compound; space group; case; experimental value; functional; remark; result
Sr2HfFeO6; #123; lattice fixed to that of Sr2RuFeO6; -; PBEsol; -; "density of states N(E) averaged over approximately E_F ± 0.2 eV 0.301 states/eV per atom; spin polarization near E_F -86.09 %; maximum site-projected spin moment 2.240 μ_B"
ordered Si0.5Ge0.5; #156; under biaxial strain of +1% in the (10-10) plane; -; Tersoff (force field); -; "energy difference ΔE with respect to the unstrained lattice 2.397 meV/atom; ⟨σ_∥⟩ (tension positive) 1.782 GPa"
ordered Ta0.5Nb0.5P; #44; under biaxial strain of +2.4% in the (010) plane; -; PBE; -; theoretical energy gap 0.00 eV
CaSnO3 (calcium stannate); #221; lattice fixed to that of PbSnO3; unstrained CaSnO3 (Pnma): bulk modulus 163 GPa; PET-MAD-S 1.6 (machine-learned potential); -; bulk elastic modulus 132 GPa
Al6N5As; Cm; -; -; r2SCAN; -; average distance from the Al site to its first coordination shell 1.939 Å
GaTe (gallium telluride); -; free-standing 2D crystal, +3% in-plane uniaxial strain perpendicular to the shortest lattice vector; -; r2SCAN; -; ionisation energy 5.47 eV
LiCuS; #194; +3% biaxial (0001) strain at constant perpendicular cell length; LiCuS (phase not stated): optical gap 2.5 eV (forbidden direct transition assumed, sputtered film, optical transmission and reflection); HSE06; -; theoretical energy gap 1.49 eV
CaYSbS; P4/mmm; -; -; SevenNet-0 (machine-learned potential); -; bulk elastic modulus 52 GPa
Ge2MnTe4; -; free-standing 2D crystal; -; rev-vdW-DF2; -; "density of states N(E) averaged over approximately E_F ± 0.2 eV 0.439 states/eV per atom; spin polarization near E_F -20.69 %; maximum site-projected spin moment 3.067 μ_B"
Al3P2As; #156; -; -; GFN1-xTB (tight binding); -; volume per atom 21.5 Å³ per atom
zinc-blende ZnS; #216; under biaxial strain of -2.4% in the (001) plane; unstrained ZnS (sphalerite, F-43m): band gap 3.67 eV; r2SCAN; -; theoretical energy gap 2.53 eV
KLaRu2O6; #123; -; -; PBE; -; volume per atom 12.4 Å³ per atom
BiNbO4 (bismuth niobate); #65; -; BiNbO4 (phase not stated): density 7.297 g/cm³ (from XRD lattice parameters); PBE; -; "lattice constant a 7.239 Å; lattice parameter b 7.362 Å; lattice constant c 3.255 Å; mass density 7.006 g/cm^3; mean distance to the closest neighbouring atom 2.052 Å"
Al6MoO12; #148; -; -; HSE06; -; theoretical minimum direct energy gap 3.784 eV
Al8C3Sn3; #12; -; -; PBEsol; -; formation energy per atom 0.23 eV atom⁻¹
3R-tungsten disulfide; -; ε = +1.6% along [11-20], all other strain components zero; -; PBE+D3(BJ); -; static dielectric constant ε_0 11.9
beta-Zn2V2O7; C2/m; -3.6% uniaxial strain along [100]; unstrained Zn2V2O7 (C2/m): volume 12.71 Å³/atom (diffraction); r2SCAN; -; volume per atom 12.0 Å³ per atom
ordered NiSi0.25Ge0.75; #6; under biaxial strain of +1% in the (001) plane; -; PBE; -; "density of states N(E) averaged over approximately E_F ± 0.2 eV 0.290 states/eV per atom; ⟨σ_∥⟩ (tension positive) 2.357 GPa"
VSSe; #156; -; -; r²SCAN+rVV10; doubtful; magnetic moment 0.30 Bohr magnetons per atom
Bi2O2Se (bismuth oxyselenide); #139; -; volume 18.49 Å³/atom (diffraction); LDA; -; volume per atom 18.1 Å³ per atom
PbSi7C8; #156; P = 5 GPa; -; PBEsol; -; lowest optical phonon frequency at Γ (imaginary shown as negative) 58.09 cm⁻¹
CuMn2AsSe4; #8; under biaxial strain of +2% in the (001) plane; -; PBEsol; -; theoretical energy gap 0.21 eV
ordered SnS0.25Se0.75; #9; -; SnS0.25Se0.75 (alloy, Pnma): band gap 0.99 eV (77 K); optB88-vdW; -; theoretical energy gap 0.00 eV
zinc-blende copper(I) chloride; -; uniaxially strained by +3% along [110]; unstrained CuCl (F-43m): volume 19.90 Å³/atom (diffraction); GFN1-xTB (tight binding); -; volume per atom 21.0 Å³ per atom
Ge5Si; #164; -3% biaxial (0001) strain at constant perpendicular cell length; -; PET-OMAD-S (machine-learned potential); -; lowest optical phonon frequency at Γ (imaginary shown as negative) 37.50 cm⁻¹
Sc2Al; #194; -; -; PET-MAD-S 1.6 (machine-learned potential); -; volume per atom 21.3 Å³ per atom
Sr2CdMoS6; #87; -; -; rSCAN; -; "density of states N(E) averaged over approximately E_F ± 0.2 eV 0.531 states/eV per atom; spin polarization near E_F 77.24 %; maximum site-projected spin moment 0.927 μ_B"
α-NaFeO2-type potassium bismuth sulfide; -; P2/m site ordering, fraction of unlike pairs = 50%; -; PBEsol; -; energy relative to the ordered R-3m structure 0.000 meV/atom
Zn2HgS3; #156; -; -; MACE-MPA-0 (machine-learned potential); -; C44 19.52 GPa
zinc-blende GaN; F-43m; +0.75% biaxial strain in the (001) plane; -; PBE+D3(BJ); doubtful: it includes the strain energy of another functional's geometry; energy difference ΔE with respect to the unstrained lattice 2.590 meV/atom
NbO2 (niobium dioxide); -; free-standing 2D crystal, -0.8% uniaxial strain along the shortest lattice vector; -; PBE; doubtful: the cells may differ in a second way, such as a distortion that only some of them made, so their differences needn't come from the stated change; WF 6.97 eV
ordered ZnS0.5Se0.5; #115; under biaxial strain of +0.5% in the (001) plane; -; PBE; -; theoretical energy gap 1.47 eV